Calculated properties

Q: What does PBEsol, harmonic give for Ca2GeZn3 (space group P6/mmm)?
A: The lowest zone-centre optic phonon wavenumber calculated with PBEsol (negative when imaginary) is 88 1/cm, the PBEsol maximum zone-center phonon frequency without the nonanalytic term is 228 1/cm, the lowest phonon frequency at cell-doubling q-points (PBEsol, negative if imaginary) is -52 1/cm, the most negative phonon frequency (PBEsol, 0 if no imaginary modes) is -52 1/cm and the ω_max (PBEsol phonons) is 235 1/cm.

Q: What does PBEsol, harmonic give for Ba2LaTaO6 (space group I4/m)?
A: The lowest zone-centre optic phonon wavenumber calculated with PBEsol (negative when imaginary) is -52 1/cm, the PBEsol maximum zone-center phonon frequency without the nonanalytic term is 777 1/cm, the lowest phonon frequency at cell-doubling q-points (PBEsol, negative if imaginary) is 22 1/cm, the most negative phonon frequency (PBEsol, 0 if no imaginary modes) is -52 1/cm and the ω_max (PBEsol phonons) is 777 1/cm.

Task: estimate the PBEsol, harmonic result for Ra2HgWO6 (space group Fm-3m).
Answer: lowest zone-centre optic phonon wavenumber calculated with PBEsol (negative when imaginary) -73 1/cm, PBEsol maximum zone-center phonon frequency without the nonanalytic term 805 1/cm, lowest phonon frequency at cell-doubling q-points (PBEsol, negative if imaginary) -34 1/cm, most negative phonon frequency (PBEsol, 0 if no imaginary modes) -73 1/cm, ω_max (PBEsol phonons) 805 1/cm and octahedral rotation mode frequency in PBEsol (negative values denote imaginary frequencies) -73 1/cm

Task: estimate the PBEsol, harmonic result for tribarium silicate (space group I4/mcm) (element: Si).
Answer: lowest zone-centre optic phonon wavenumber calculated with PBEsol (negative when imaginary) 43 1/cm, PBEsol maximum zone-center phonon frequency without the nonanalytic term 878 1/cm, lowest phonon frequency at cell-doubling q-points (PBEsol, negative if imaginary) -14 1/cm and ω_max (PBEsol phonons) 934 1/cm

Q: What does PBEsol, harmonic give for Li2N2Th (space group P-3m1)?
A: The lowest zone-centre optic phonon wavenumber calculated with PBEsol (negative when imaginary) is 227 1/cm, the PBEsol maximum zone-center phonon frequency without the nonanalytic term is 536 1/cm, the lowest phonon frequency at cell-doubling q-points (PBEsol, negative if imaginary) is 56 1/cm, the most negative phonon frequency (PBEsol, 0 if no imaginary modes) is -61 1/cm and the ω_max (PBEsol phonons) is 650 1/cm.

Task: estimate the PBEsol, harmonic result for AgKS3Th (space group Cmcm).
Answer: lowest zone-centre optic phonon wavenumber calculated with PBEsol (negative when imaginary) 47 1/cm, PBEsol maximum zone-center phonon frequency without the nonanalytic term 305 1/cm, lowest phonon frequency at cell-doubling q-points (PBEsol, negative if imaginary) 14 1/cm, most negative phonon frequency (PBEsol, 0 if no imaginary modes) 0 1/cm, ω_max (PBEsol phonons) 305 1/cm and average phonon wavenumber in GGA-PBEsol 158 1/cm

Q: What does PBEsol, harmonic give for As2Cu2Li (space group I4/mmm) (element: Li)?
A: The lowest zone-centre optic phonon wavenumber calculated with PBEsol (negative when imaginary) is -17 1/cm, the PBEsol maximum zone-center phonon frequency without the nonanalytic term is 276 1/cm, the lowest phonon frequency at cell-doubling q-points (PBEsol, negative if imaginary) is -16 1/cm, the most negative phonon frequency (PBEsol, 0 if no imaginary modes) is -17 1/cm and the ω_max (PBEsol phonons) is 279 1/cm.

Q: What does PBEsol, harmonic give for BeGaSc (space group P6_3/mmc)?
A: The lowest zone-centre optic phonon wavenumber calculated with PBEsol (negative when imaginary) is -225 1/cm, the PBEsol maximum zone-center phonon frequency without the nonanalytic term is 491 1/cm, the lowest phonon frequency at cell-doubling q-points (PBEsol, negative if imaginary) is -48 1/cm, the most negative phonon frequency (PBEsol, 0 if no imaginary modes) is -225 1/cm and the ω_max (PBEsol phonons) is 520 1/cm.

Task: estimate the PBEsol, harmonic result for chromium(II) iodide (space group R-3).
Answer: lowest zone-centre optic phonon wavenumber calculated with PBEsol (negative when imaginary) 56 1/cm, PBEsol maximum zone-center phonon frequency without the nonanalytic term 203 1/cm, lowest phonon frequency at cell-doubling q-points (PBEsol, negative if imaginary) 27 1/cm, most negative phonon frequency (PBEsol, 0 if no imaginary modes) 0 1/cm, ω_max (PBEsol phonons) 203 1/cm and average phonon wavenumber in GGA-PBEsol 99 1/cm

Q: What does PBEsol, harmonic give for Ba2InO5Y (space group Ima2)?
A: The lowest zone-centre optic phonon wavenumber calculated with PBEsol (negative when imaginary) is 61 1/cm, the PBEsol maximum zone-center phonon frequency without the nonanalytic term is 661 1/cm, the lowest phonon frequency at cell-doubling q-points (PBEsol, negative if imaginary) is 36 1/cm, the most negative phonon frequency (PBEsol, 0 if no imaginary modes) is 0 1/cm, the ω_max (PBEsol phonons) is 661 1/cm and the average phonon wavenumber in GGA-PBEsol is 246 1/cm.

Q: What does PBEsol, harmonic give for Be3H7Rb (space group P1)?
A: The lowest zone-centre optic phonon wavenumber calculated with PBEsol (negative when imaginary) is 111 1/cm, the PBEsol maximum zone-center phonon frequency without the nonanalytic term is 1973 1/cm, the lowest phonon frequency at cell-doubling q-points (PBEsol, negative if imaginary) is 34 1/cm, the most negative phonon frequency (PBEsol, 0 if no imaginary modes) is 0 1/cm, the ω_max (PBEsol phonons) is 2008 1/cm and the average phonon wavenumber in GGA-PBEsol is 821 1/cm.

Task: estimate the PBEsol, harmonic result for BaTiS3 (space group P63/mmc) (element: Ba).
Answer: lowest zone-centre optic phonon wavenumber calculated with PBEsol (negative when imaginary) -124 1/cm, PBEsol maximum zone-center phonon frequency without the nonanalytic term 450 1/cm, lowest phonon frequency at cell-doubling q-points (PBEsol, negative if imaginary) -106 1/cm, most negative phonon frequency (PBEsol, 0 if no imaginary modes) -124 1/cm and ω_max (PBEsol phonons) 450 1/cm
In the lab, BaTiS3 (hexagonal room-temperature phase, P63cm) shows a highest zone-centre phonon of 385 cm⁻¹ (300 K, polarized Raman).